We ran r2SCAN on Nb₄Zr₂C₃ in No. 12 and found that its cell volume per atom is 15.0 A^3/atom.
When HfPdSi₄ in No. 22 (under an applied pressure of 20 GPa) is calculated with PBE, the electronic DOS in a window of about ±0.2 eV centered on the Fermi energy is 0.436 states/eV per atom.
When Mn₂OSe in No. 166 is calculated with SevenNet-0 (machine-learned potential), the cell volume per atom is 15.5 A^3/atom.
When NbReSi₄ in No. 12 (biaxially strained by +0.8% in the (001) plane) is calculated with PET-OMAD-S (machine-learned potential), the elastic strain energy is 2.199 meV/atom and the average in-plane stress (tensile positive) is 3.190 GPa.
We ran HSE06@PBE on MgZn₂O₃ in No. 156 and found that its calculated E_g is 2.97 eV. Experimentally, MgZn2O3 (alloy, P63mc) has a band gap of 3.99 eV (film, optical transmission).
When 1T-HfS₂ is calculated with r2SCAN, the calculated E_g is 1.16 eV. In the lab, it shows a band gap of 2.06 eV (20 K, transmittance and thermoreflectance).
When ZnS in No. 186 (pressure: 12 GPa, input structure: P63mc) is calculated with PBEsol, the cell volume per atom is 17.1 A^3/atom. When ZnS (4-layer polytype, P63mc) at ambient pressure is measured, the volume is 19.81 Å³/atom (diffraction).
We ran revTPSS on Ga₂TeS in No. 166 ((101̄0) biaxial strain, ε_∥ = +1%, ε_⊥ = 0) and found that its calculated E_g is 0.00 eV.
We ran MACE-MPA-0 (machine-learned potential) on Ni₃Cu₃Al₂ in No. 166 (remark: without LO-TO splitting) and found that its maximum zone-center phonon frequency (no LO-TO splitting) is 304 cm-1.
We ran PET-OMat-S+D3(BJ) (machine-learned potential) on Ge₃Si₃N₈ in No. 5 (+1.2% strain applied along the [001] axis) and found that its cell volume per atom is 10.5 A^3/atom.
We ran PBE on Be₃ZnSSe₃ in No. 160 and found that its calculated E_g is 2.64 eV.
We ran PET-OMat-S (machine-learned potential) on CoSe in No. 194 (under an applied pressure of 6 GPa) and found that its lowest zone-center optical phonon frequency (negative if imaginary) is 106.3 cm-1.
We ran MACE-MPA-0 (machine-learned potential) on CdCu₃S₂Se₂ in No. 156 (under an applied pressure of 8 GPa) and found that its incompressibility is 97 GPa.
We ran SCAN on Ga₄Al₂P₃Sb₃ in No. 6 (remark: doubtful: it includes the strain energy of another functional's geometry) and found that its formation energy from the elements is -0.27 eV/atom.
We ran WC on CuPt-ordered InGaSb₂ and found that its cell volume per atom is 32.0 A^3/atom.
When CaHoPd2 in Fm-3m (+1.5% biaxial strain in the (001) plane) is calculated with PBEsol (remark: not the ground state), the average v_F is 0.988 10⁵ m/s, the electron spin polarization in an energy window around E_F is -84.81 %, the highest spin magnetic moment among all atomic sites is 3.532 μ_B, the elastic strain energy is 2.712 meV/atom and the average in-plane stress (tensile positive) is 1.552 GPa.
We ran r2SCAN on ScAlN2 in Cm (-0.5% biaxial strain in the (010) plane) and found that its cell volume per atom is 12.2 A^3/atom.
We ran PBEsol on PdSeS in P21/c (-2.4% biaxial strain in the (010) plane, other dimensions held) and found that its mean distance to the closest neighbouring atom is 2.260 Å, its d_min(Pd–first shell) is 2.304 Å and its distance from Pd to its farthest first-shell neighbor is 2.418 Å.
We ran r2SCAN+rVV10 on AlBN₂ in No. 39 and found that its cell volume per atom is 10.1 A^3/atom.
When MnFePtNi₉ in No. 156 is calculated with PBE (remark: doubtful: it includes the strain energy of another functional's geometry), the formation energy from the elements is -0.07 eV/atom.
When In₃GaTeSe₃ in No. 6 is calculated with PBEsol+D3 (remark: doubtful: the gap is so narrow that the bands may be inverted), the directional harmonic mean hole mass ⟨1/m_h*⟩⁻¹ is 0.125 m0.
When Ta₂NbC₃ in No. 187 is calculated with LDA, the electronic DOS in a window of about ±0.2 eV centered on the Fermi energy is 0.827 states/eV per atom.
We ran r2SCAN on LiSbO₂ in No. 99 (remark: doubtful: it includes the strain energy of another functional's geometry) and found that its formation energy from the elements is -1.59 eV/atom.
When SD-Li₂PNO₂ is calculated with PBE, the directional harmonic mean hole mass ⟨1/m_h*⟩⁻¹ is 4.949 m0.